At the r2SCAN meta-GGA level, CsIO2F2 in Pca2_1 shows an electronic contribution to the dielectric constant of 2.72. At the r2SCAN meta-GGA level, KBaP in P6_3/mmc shows an electronic contribution to the dielectric constant of 6.80. According to r2SCAN meta-GGA, ordered Cd0.5Zn0.5S2C2N2 in P-1 has an electronic contribution to the dielectric constant of 3.46, a lowest optical phonon frequency ω_opt(Γ) of -47 1/cm and a maximum zone-center phonon frequency with LO-TO splitting of 2217 1/cm. At the r2SCAN meta-GGA level, ordered Na0.5Li0.5O in P6_3/mmc shows an electronic contribution to the dielectric constant of 2.53, a lowest optical phonon frequency ω_opt(Γ) of 102 1/cm and a maximum zone-center phonon frequency with LO-TO splitting of 874 1/cm. At the r2SCAN meta-GGA level, neodymium tantalate (NdTaO4) in P2/c shows an electronic contribution to the dielectric constant of 4.32, a lowest optical phonon frequency ω_opt(Γ) of 107 1/cm, a maximum zone-center phonon frequency with LO-TO splitting of 827 1/cm and a mean polar phonon frequency of 232 1/cm. In experiments on NdTaO4 (M-type fergusonite, I2/a, C2/c), the electronic permittivity is 4.57 (ceramic, 300 K, infrared reflectivity fit). At the r2SCAN meta-GGA level, KSnAs in P6_3mc shows an electronic contribution to the dielectric constant of 8.75. At the r2SCAN meta-GGA level, Ca3SnSe4 in P4/mmm shows an electronic contribution to the dielectric constant of 10.90. At the r2SCAN meta-GGA level, NaHfF5 in C2/c shows an electronic contribution to the dielectric constant of 1.92, a lowest optical phonon frequency ω_opt(Γ) of 31 1/cm and a maximum zone-center phonon frequency with LO-TO splitting of 656 1/cm.